Calculated properties

YCoN2 (I-42d) | r²SCAN | calculated band-gap energy: 0.00 eV
alpha-cristobalite-type beryllium difluoride | HSE | calculated band-gap energy: 10.68 eV
Cs2NiPdF6 (Fm-3m) | GGA-PBE | calculated band-gap energy: 0.44 eV
EuLuCuS3 (Cmcm) | r²SCAN | calculated band-gap energy: 0.21 eV
Zr5S9F2 (Cm) | HSE | calculated band-gap energy: 1.58 eV
Fr2NaSbCl6 (Fm-3m) | HSEsol | calculated band-gap energy: 3.81 eV
Sr2LuF7 (I4mm) | HSE | calculated band-gap energy: 8.23 eV
BeTi2O3 (P-62m) | r²SCAN+U | calculated band-gap energy: 0.55 eV
NaTmF4 (Cmcm) | HSE (remark: 4f levels left out) | calculated band-gap energy: 9.38 eV
Cd(OH)2 (P-3m1) | HSE | calculated band-gap energy: 3.42 eV [experiment: Cd(OH)2 (P-3m1): band gap 4.45 eV (nanostructure, 40 nm, optical absorption)]
Tl2(BF4)F (I-42m) | r²SCAN | calculated band-gap energy: 2.41 eV
Li2PbO2 (C2/c) | r²SCAN | calculated band-gap energy: 2.53 eV